Simulation summary

formula & space group & system & method & remark & highest zone-center phonon [cm-1] & experimental value \\
\hline
cubic Laves phase ScAl2 & - & - & PET-OMat-S (machine-learned potential) & without LO-TO splitting & 460 & - \\
rock-salt titanium mononitride & No. 225 & -3% biaxial strain in the (001) plane & PET-MAD-S 1.6 (machine-learned potential) & without LO-TO splitting & 624 & - \\
CuAlTi2O6 & No. 146 & -2.25% biaxial strain in the (0001) plane & r²SCAN+D3(BJ)-ATM & without LO-TO splitting & 763 & - \\
Ca2ZrTiO6 & P4/mmm & - & GGA-PBEsol & without LO-TO splitting & 820 & - \\
MnFe2Pd3Ni6 & No. 25 & - & MACE-MPA-0 (machine-learned potential) & without LO-TO splitting & 249 & - \\
HfNbN2 & No. 187 & on the lattice of HfMoN2 & GGA-PBE & without LO-TO splitting & 641 & - \\
GeSiS4 & No. 82 & +3% uniaxial strain along [001], other dimensions held & GGA-PBE & without LO-TO splitting & 499 & - \\
MgScGaC2 & P-4m2 & - & SevenNet-0 (machine-learned potential) & without LO-TO splitting & 516 & - \\
TlInP2 & No. 160 & -2% biaxial strain in the (11-20) plane & GGA-PBE & without LO-TO splitting & 313 & - \\
Pb2SnTiO6 & No. 25 & - & GGA-PBEsol & without LO-TO splitting & 715 & - \\
Mg5S3Te2 & No. 160 & - & PET-OMat-S (machine-learned potential) & without LO-TO splitting & 380 & - \\
sinoite (disilicon dinitride oxide) & - & +1.2% biaxial strain in the (010) plane & GGA-PBEsol & without LO-TO splitting & 1039 & - \\
CdZn3S3Se & No. 6 & - & GGA-PBEsol & without LO-TO splitting & 330 & - \\
CaPb3I8 & - & sheet & r²SCAN+rVV10 & without LO-TO splitting & 180 & - \\
HfNbSiO6 & Imm2 & - & MACE-MPA-0 (machine-learned potential) & without LO-TO splitting & 666 & - \\
GaAlPSb & No. 25 & -2% biaxial strain in the (010) plane & GGA-PBEsol & without LO-TO splitting & 404 & - \\
gray tin (elemental tin) & - & -0.8% uniaxial strain along [001] & GFN1-xTB (tight binding) & without LO-TO splitting & 215 & Sn (diamond cubic (alpha-Sn), Fd-3m): highest zone-centre phonon = 198 cm⁻¹ (film, 300 K, Raman spectroscopy) \\
Au5Al & No. 155 & - & PET-OMat-S (machine-learned potential) & without LO-TO splitting & 144 & - \\
alpha-LiBi & - & at 4 GPa & CHGNet 0.3.0 (machine-learned potential) & doubtful: it relaxed to a cell whose proportions differ from the given one's by over 8%; without LO-TO splitting & 253 & - \\
HfSSe & - & freestanding sheet, +1.5% biaxial strain in its plane & GGA-PBE & without LO-TO splitting & 293 & - \\
GeBi2Te4 & No. 166 & - & GFN1-xTB (tight binding) & without LO-TO splitting & 181 & highest zone-centre phonon = 159.8 cm⁻¹ (single crystal, 4 K, Raman scattering) \\
wurtzite beryllium selenide & No. 186 & -3% biaxial strain in the (0001) plane & GGA-PBEsol & without LO-TO splitting & 587 & BeSe (F-43m): highest zone-centre phonon = 501 cm⁻¹ (film, Raman scattering) \\
SnSi4C5 & No. 156 & - & GGA-PBEsol & without LO-TO splitting & 916 & - \\
hcp ruthenium metal & - & - & GFN1-xTB (tight binding) & without LO-TO splitting & 199 & - \\